DFT results

formula & symmetry & case & expt. & method & volume [Å³ per atom] \\
\hline
CoO2Pd delafossite & - & - & - & MACE-MPA-0 (machine-learned potential) & 11.0 \\
AlMo4Se8 & R3m & - & - & GGA-PBE & 20.9 \\
Co2NiPtSi8 & R3m & - & - & PET-OMat-S (machine-learned potential) & 13.8 \\
SiO2 & P6222 & +0.75% biaxial strain in the (10-10) plane & unstrained SiO2 (P6222): volume 13.23 Å³/atom (diffraction) & Tersoff (force field) & 14.4 \\
CoNi4Al5 & P4/mmm & -0.5% uniaxial strain along [100] & - & GGA-PBEsol & 11.6 \\
zinc-blende aluminium phosphide & - & - & - & GGA-PBE & 20.9 \\
CoPt3Si8 & Cmmm & +3% strain applied along the [001] axis & - & GGA-PBE & 15.5 \\
S3TaTeW & P3m1 & - & - & LDA & 19.0 \\